First-principles data

Crystal & experiment & Method & Elastic tensor component C$_{13}$ [GPa] & Elastic tensor component C$_{33}$ [GPa] & Elastic tensor component C$_{44}$ [GPa] & Voigt-Reuss-Hill Poisson ratio ν$_{VRH}$ & Speed of sound (longitudinal, polycrystalline) [km s⁻¹] & Transverse acoustic velocity v$_T$ in polycrystalline form [km s⁻¹] \\
\hline
LiNbO3-type magnesium metasilicate & MgSiO3 (Pbca): Poisson's ratio 0.215 (295 K, Voigt-Reuss-Hill average of measured elastic constants); MgSiO3 (perovskite, Pnma): longitudinal speed of sound 10.94 km/s (298 K, isotropic average), transverse speed of sound 6.69 km/s (298 K) & DFT-PBE & 98.87 & 359.8 & 126.0 & 0.235 & 10.14 & 5.968 \\